{"compound": "BaRh2Cd", "space_group": "R-3m, no. 166", "method": "DFT-HSE06", "electronic DOS in a window of about ±0.4 eV centered on the Fermi energy [states/eV per atom]": 0.338}
{"compound": "ordered In0.75Al0.25P0.5Sb0.5", "space_group": "P3m1, no. 156", "method": "DFT-HSE06", "average volume per atom [Å3/atom]": 28.8}
{"compound": "Ba2CaPbS4", "space_group": "P2/m", "method": "DFT-r2SCAN", "calculated Eg^dir [eV]": 2.736}
{"compound": "CsPdCl3", "space_group": "C2/m", "method": "DFT (LDA)", "electron band mass [m_0]": 2.33}
{"compound": "calcium indate", "space_group": "Fd-3m, no. 227", "method": "SOGGA", "remark": "doubtful: it includes the strain energy of another functional's geometry", "E_f [eV/atom]": -2.04}
{"compound": "cadmium hexafluorozirconate", "space_group": "Fm-3m, no. 225", "method": "DFT-HSE06", "calculated Eg^dir [eV]": 8.609}
{"compound": "Au2ZnSiS2Se2", "space_group": "C2", "method": "DFT-r2SCAN", "average volume per atom [Å3/atom]": 22.3}
{"compound": "chalcopyrite ZnGeSb2", "method": "TM", "average volume per atom [Å3/atom]": 27.8}
{"compound": "indium monotelluride", "space_group": "P-6m2, no. 187", "method": "HSE06+D3(BJ)", "calculated band gap [eV]": 0.98, "experimental value": "InTe (I4/mcm): band gap = 0.22 eV (polycrystal, optical absorption)"}
{"compound": "ScLuTe3", "space_group": "Cmc2_1, no. 36", "method": "rVV10", "calculated Eg^dir [eV]": 0.668}
{"compound": "A15 Ti3Ir", "space_group": "Pm-3n, no. 223", "method": "BEEF-vdW", "E_f [eV/atom]": -0.55}
{"compound": "Ta5VC3", "space_group": "P3m1", "method": "DFT-PBEsol", "average volume per atom [Å3/atom]": 13.2}
{"compound": "PbZn3STe3", "space_group": "R3m", "method": "MACE-MPA-0 (machine-learned potential)", "average volume per atom [Å3/atom]": 30.6}
{"compound": "ordered Ba0.5Ca0.5AuSb", "space_group": "P-3m1, no. 164", "method": "PET-MAD-S 1.6 (machine-learned potential)", "minimum optical phonon frequency ω_min at the Γ point (imaginary modes negative) [cm⁻¹]": 45.46}
{"compound": "GaB2N2P", "space_group": "I-4m2, no. 119", "system": "under biaxial strain of +2.4% in the (001) plane", "method": "PET-OMat-S (machine-learned potential)", "energy relative to the unstrained structure [meV per atom]": 12.57, "mean in-plane stress (negative in compression) [GPa]": 8.273}
{"compound": "LiAg2Al3O6", "space_group": "C2/m, no. 12", "method": "DFT-PBEsol", "reciprocal of the direction-averaged inverse hole effective mass [m_0]": 1.583, "Voigt–Reuss–Hill shear modulus [GPa]": 55.12, "modulus of elasticity (Hill average) [GPa]": 147.7, "Poisson's ratio (Hill)": 0.340, "aggregate compressional wave velocity VP [km s⁻¹]": 6.603}
{"compound": "Rb2ZnGeSe4", "space_group": "I-42m, no. 121", "method": "DFT-r2SCAN", "a [angstrom]": 8.294, "cell length c [angstrom]": 6.622, "density [g/cc]": 4.555, "average nearest-neighbor distance [angstrom]": 2.632, "shortest Zn–neighbor distance in the first coordination shell [angstrom]": 2.514, "longest Zn–neighbour distance in the first coordination sphere [angstrom]": 2.514}
{"compound": "Mg2YCo2", "space_group": "I4/mmm, no. 139", "method": "DFT-PBEsol", "average volume per atom [Å3/atom]": 17.6}
{"compound": "ordered In0.25Al0.75P0.25As0.75", "space_group": "Pmm2, no. 25", "system": "at p = 4 GPa", "method": "r2SCAN+D3(BJ)-ATM", "remark": "without LO-TO splitting", "highest optical phonon frequency at Γ [cm⁻¹]": 444}
{"compound": "Cu2MnSiSe2Te2", "space_group": "Fmm2", "method": "DFT-r2SCAN", "average volume per atom [Å3/atom]": 24.3}
{"compound": "Rb3AlH6", "space_group": "Fm-3m", "method": "DFT-r2SCAN", "E_f [eV/atom]": -0.29}
{"compound": "Ag5Sn", "space_group": "P-62m, no. 189", "method": "PET-OMAD-S (machine-learned potential)", "bulk modulus B [GPa]": 103}
{"compound": "ZrWN", "space_group": "P31m", "method": "r2SCAN+rVV10", "E_f [eV/atom]": -0.88}
{"compound": "ordered InAs0.8Sb0.2", "space_group": "Imm2, no. 44", "method": "PET-OMAD-S (machine-learned potential)", "θD^el [K]": 219.5}